{"compound": "Li2ClI", "space_group": "R-3m", "system": "-3.6% biaxial strain in the (10-10) plane, other dimensions held", "method": "HSE06@PBE", "theoretical band gap Eg [eV]": 4.2}
{"compound": "Nb₃MoO₈", "space_group": "Cm", "system": "under an applied pressure of 6 GPa", "method": "PBEsol", "theoretical band gap Eg [eV]": 0.0}
{"compound": "PdRu", "space_group": "P4/mmm", "method": "revTPSS", "theoretical band gap Eg [eV]": 0.0}
{"compound": "In₂Na₂GeS₆", "space_group": "Cc", "system": "+0.75% axial strain in the [100] direction", "method": "LDA", "theoretical band gap Eg [eV]": 2.0, "observed": "unstrained In2Na2GeS6 (Cc): band gap = 3.17 eV (powder, 298 K, UV-vis diffuse reflectance)"}
{"compound": "Cr₂WNbN₂", "space_group": "P4/nmm", "method": "r2SCAN", "theoretical band gap Eg [eV]": 0.0}
{"compound": "InPO₃", "space_group": "R3m", "system": "-1.5% axial strain in the [112̄0] direction", "method": "rev-vdW-DF2", "theoretical band gap Eg [eV]": 0.9}
{"compound": "FeMnCaP₂", "space_group": "I4̄m2", "method": "PBE", "theoretical band gap Eg [eV]": 0.0}
{"compound": "Sc₂Ge₂Se₅", "space_group": "P3̄m1", "method": "LDA (VWN)", "theoretical band gap Eg [eV]": 0.7}
{"compound": "InLi₂La", "space_group": "Fm3̄m", "system": "under an applied pressure of 0.5 GPa", "method": "AM05", "theoretical band gap Eg [eV]": 0.0}
{"compound": "alpha-cristobalite SiO₂", "method": "revPBE", "theoretical band gap Eg [eV]": 5.7, "observed": "SiO2 (hexagonal, P3121): band gap = 8.9 eV (direct)"}
{"compound": "InGaP2", "space_group": "P3m1", "system": "-1% uniaxial strain along [0001]", "method": "GW (G0W0@PBE)", "theoretical band gap Eg [eV]": 1.3, "observed": "unstrained InGaP2 (phase not stated): band gap = 1.8 eV"}
{"compound": "Pb2SnTiO6", "space_group": "P4mm", "method": "PBE", "theoretical band gap Eg [eV]": 2.1}
{"compound": "Al₂LuLaO₆", "space_group": "I4̄2m", "system": "ε_biax = +1.5% in the (001) plane", "method": "PBE", "theoretical band gap Eg [eV]": 4.0}
{"compound": "AgCuAuSn", "space_group": "F-43m", "method": "rSCAN", "theoretical band gap Eg [eV]": 0.0}
{"compound": "Hf2Zr2S3Se5", "system": "sheet", "method": "PBE", "theoretical band gap Eg [eV]": 0.6}
{"compound": "Pt₂Ti₂SSe₇", "space_group": "P3m1", "method": "optB86b-vdW", "theoretical band gap Eg [eV]": 0.0}
{"compound": "Cu₅Co₃", "space_group": "P2/m", "method": "LDA", "theoretical band gap Eg [eV]": 0.0}
{"compound": "ZrSnBa₂O₆", "space_group": "P4/mmm", "method": "PBEsol", "remark": "doubtful", "theoretical band gap Eg [eV]": 3.3, "observed": "BaZr0.5Sn0.5O3 (alloy, Pm-3m): band gap = 4.2 eV (UV-vis diffuse reflectance at room temperature)"}
{"compound": "SnBaGe₃O₉", "space_group": "P6̄c2", "system": "(101̄0) in-plane biaxial strain of +3.6%, no out-of-plane cell relaxation", "method": "PBE+D3", "theoretical band gap Eg [eV]": 2.4}
{"compound": "WVS₂Se₂", "space_group": "P3m1", "method": "PBE+D3(BJ)", "theoretical band gap Eg [eV]": 0.0}
{"compound": "LiOH", "space_group": "P21/m", "method": "GW (G0W0@PBEsol)", "theoretical band gap Eg [eV]": 7.4}
{"compound": "TiSiC₂", "space_group": "P3m1", "system": "(0001) in-plane biaxial strain of +2.4%, no out-of-plane cell relaxation", "method": "HSE06", "theoretical band gap Eg [eV]": 1.8}
{"compound": "BN", "system": "two-dimensional structure", "method": "HSE06@PBE", "theoretical band gap Eg [eV]": 5.6}
{"compound": "WHfO₅", "space_group": "Pmn2₁", "system": "-1.5% axial strain in the [001] direction", "method": "HSE06@PBE", "theoretical band gap Eg [eV]": 2.5}
{"compound": "pyrochlore In₂Ge₂O₇", "system": "(110) in-plane biaxial strain of +1%, no out-of-plane cell relaxation", "method": "PBE", "theoretical band gap Eg [eV]": 0.9, "observed": "unstrained In2Ge2O7 (C2/m): band gap = 4.43 eV"}
{"compound": "WTiTe4", "system": "sheet", "method": "revPBE", "theoretical band gap Eg [eV]": 0.0}
{"compound": "HfAl₂BaO₆", "space_group": "I4̄2m", "method": "r2SCAN", "theoretical band gap Eg [eV]": 3.9}
{"compound": "Ni₄Pt₃Fe₅", "space_group": "Pm", "system": "ε_biax = +2.4% in the (001) plane", "method": "optB88-vdW", "theoretical band gap Eg [eV]": 0.0}
{"compound": "GaLaO₃", "space_group": "Pm3̄m", "method": "PBEsol", "theoretical band gap Eg [eV]": 3.3, "observed": "GaLaO3 (orthorhombic perovskite, Pnma): band gap = 4.4 eV"}
{"compound": "ordered Cd₀.₅Zn₀.₅Te", "space_group": "P3m1", "method": "GW (G0W0@LDA)", "theoretical band gap Eg [eV]": 1.4}
{"compound": "Zn₂HgCd₃S₆", "space_group": "Cm", "method": "HSE06@PBE", "theoretical band gap Eg [eV]": 1.9}
{"compound": "YLaO₃", "space_group": "P3m1", "system": "+1.2% axial strain in the [11̄00] direction", "method": "PBE", "theoretical band gap Eg [eV]": 4.0}